Simulation summary

Formula; Space group; System; Functional; Remark; Result; measured
In2AlGaSe4; I-42m; -; DFT-LDA; -; bulk modulus 39 GPa; -
MgAgNiAl; F-43m; -; HISS; -; volume 14.8 Å³/atom; -
IrPt3; P4/mmm; -; GGA-PBEsol; doubtful; mean Fermi velocity 3.339 10⁵ m/s; -
Ni2CuGa; P4/mmm; -; HSEsol; -; volume 11.1 Å³/atom; -
BaPtSn2Si; I4mm; -; SevenNet-0 (machine-learned potential); -; volume 24.9 Å³/atom; -
Ir4Ni; R-3m; -; BEEF-vdW; -; density of states within about 0.2 eV of the Fermi level 1.272 states/eV per atom; -
RbLaF4; P4/mmm; -; GGA-PBEsol; -; volume 17.9 Å³/atom; RbLaF4 (Pnma): volume = 16.84 Å³/atom (295 K, diffraction)
TiNi3Pt; Cm; -; EAM (force field); -; bulk modulus 165 GPa; -
NaAg2AlF6; R-3; -; r2SCAN meta-GGA; -; electron effective mass 0.52 m_e; -
zinc-blende GaN; -; -1.6% equibiaxial strain in (001); CHGNet 0.3.0 (machine-learned potential); -; "energy relative to the unstrained cell 3.865 meV/atom; mean in-plane stress, positive in tension -3.363 GPa"; -
Al3NPSb; P3m1; -; PET-MAD-S 1.6 (machine-learned potential); -; "elastic constant C44 33.71 GPa; Poisson's ratio (Hill average) 0.366; longitudinal speed of sound in a polycrystal 5.511 km/s; transverse speed of sound in a polycrystal 2.533 km/s; elastic Debye temperature 317.1 K"; -
MnCo; Pmmn; lattice parameters set to MnIr values; r2SCAN meta-GGA; -; "density of states within about 0.4 eV of the Fermi level 0.800 states/eV per atom; spin polarisation near the Fermi level -25.57 %; largest spin moment on one atom 3.995 μB"; -
zinc-blende SiGe; F-43m; +1.2% strain applied along the [001] axis; HSE06 hybrid DFT; -; "density 3.888 g/cm³; mean distance to the nearest neighbour 2.408 Å; shortest distance from Ge to its first shell of neighbours 2.408 Å; longest distance from Ge to its first shell of neighbours 2.408 Å; mean transverse strain -0.306 %"; -
HfSiGe2O8; Cmm2; -; PET-MAD-S 1.6 (machine-learned potential); -; volume 9.7 Å³/atom; -
Co2Ni3Ag; P4/mmm; -0.75% equibiaxial strain in (001); GGA-PBEsol; -; "density of states within about 0.2 eV of the Fermi level 0.999 states/eV per atom; spin polarisation near the Fermi level -70.28 %; largest spin moment on one atom 1.733 μB; energy relative to the unstrained cell 0.866 meV/atom; mean in-plane stress, positive in tension -1.798 GPa"; -
CsRbTeF6; P3; +0.5% equibiaxial strain in (0001); GGA-PBEsol; -; "lowest optical phonon at the zone centre (negative if imaginary) 37.98 cm⁻¹; mean electronic relative permittivity 2.470; long-wavelength refractive index (mean over directions) 1.572; birefringence (extraordinary less ordinary index) -0.053"; -
CdZn5S5Se; P3m1; -; HSEsol; -; calculated band gap 2.33 eV; -
Cu2CdGeSe3Te; Cm; uniaxial [010] strain of +1%, laterally clamped; vdW-DF3-opt2; -; "energy relative to the unstrained cell 0.434 meV/atom; uniaxial stress, positive in tension 0.902 GPa"; -
CoNiAg; I4mm; -; TPSS; doubtful: it includes the strain energy of another functional's geometry; formation energy 0.25 eV/atom; -
VNi2Ga; P4/mmm; -; r2SCAN meta-GGA; -; formation energy -0.25 eV/atom; -
Rb2K2SeS; Pmn21; -; r2SCAN meta-GGA; -; "hole mass (harmonic mean over directions) 1.760 m_e; highest zone-centre vibration of the computed cell 188.4 cm⁻¹; energy of mixing from RbKS and RbKSe in the Pnma structure 3.070 meV/atom"; -
SrSnSe2; R-3m; -; GLLB-SC; -; electron effective mass 0.26 m_e; -
CaBi2O6; P-31m; -; BLYP+D3(BJ); doubtful: it relaxed to a cell whose proportions differ from the given one's by over 8%; "elastic constant C13 53.93 GPa; elastic constant C33 79.53 GPa; elastic constant C44 41.32 GPa; Poisson's ratio (Hill average) 0.299; longitudinal speed of sound in a polycrystal 4.449 km/s; transverse speed of sound in a polycrystal 2.382 km/s"; -
MnRh2Al3; P4/mmm; -; PBEsol+SOC; -; "density of states within about 0.2 eV of the Fermi level 0.354 states/eV per atom; largest spin moment on one atom 2.275 μB; largest orbital moment on one atom, in size 0.036 μB"; -